First-principles data

| Compound | Space group | System | Method | Remark | Result | measured |
|---|---|---|---|---|---|---|
| SbInF6 | R-3 | - | PET-OMat-S (machine-learned potential) | - | VRH shear modulus G 13.39 GPa; isotropic Young's modulus in the Voigt–Reuss–Hill (VRH) scheme 30.89 GPa; elastic modulus C11 33.11 GPa; elastic modulus C12 -6.15 GPa; elastic modulus C13 13.86 GPa; elastic modulus C33 36.67 GPa | - |
| Al3LuO6 | R3 | - | GGA-PBEsol | - | electron effective mass m* 0.39 m₀ | - |
| Y6Ge2Te3Se | C2 | - | r²SCAN | - | average distance from Te to its 6 nearest neighbors 3.098 angstrom; average distance from Se to its 6 nearest neighbors 3.002 angstrom | - |
| LaOBr (lanthanum oxybromide) | P4/nmm | - | MACE-MPA-0 (machine-learned potential) | - | cell volume per atom 21 Å^3/atom | volume 21.07 Å³/atom (diffraction) |
| Li4Cs2Br5Cl | I-42m | pressure: 1.5 GPa | GGA-PBEsol | without LO-TO splitting | highest Γ-point phonon frequency 411 cm-1 | - |
| RuOsCaO6 | P312 | - | r²SCAN | doubtful | lowest Γ-point phonon frequency excluding acoustic modes (imaginary reported as negative) 153.8 cm-1 | - |
| TlCs4Cl5 | I4 | uniaxial strain ε = -2.4% along [100] | HSE | - | calculated lowest direct bandgap 5.237 eV | - |
| VRbOBr2Cl2 | C2 | - | GGA-PBEsol | doubtful | mean clamped-ion dielectric constant 4.097; directionally averaged long-wavelength refractive index 2.024 | - |
| B2 iron monosilicide | - | (111)-plane biaxial strain: +1% | HSE | - | lowest Γ-point phonon frequency excluding acoustic modes (imaginary reported as negative) 300.4 cm-1 | - |
| cubic caesium tantalate | - | - | PBEsol0 | - | calculated electronic band gap 3.7 eV | - |
| MgScCo3Ni | R3m | - | r2SCAN+rVV10 | - | cell volume per atom 13 Å^3/atom | - |
| Al2CuCo | Imm2 | - | HSEsol | - | incompressibility 164 GPa | - |
| PdZr2Hf | P4/mmm | - | GGA-PBEsol | - | cell volume per atom 20 Å^3/atom | - |
| RuSbAs | P21/c | - | GGA-PBEsol | - | cell volume per atom 19 Å^3/atom | - |
| GeSi3C3Sn | R3m | - | r2SCAN+SOC | - | N(E) within ~0.2 eV of E_F 0.114 states/eV per atom | - |
| Cs2PoBrCl5 | I4mm | - | r²SCAN | - | cell volume per atom 35 Å^3/atom | - |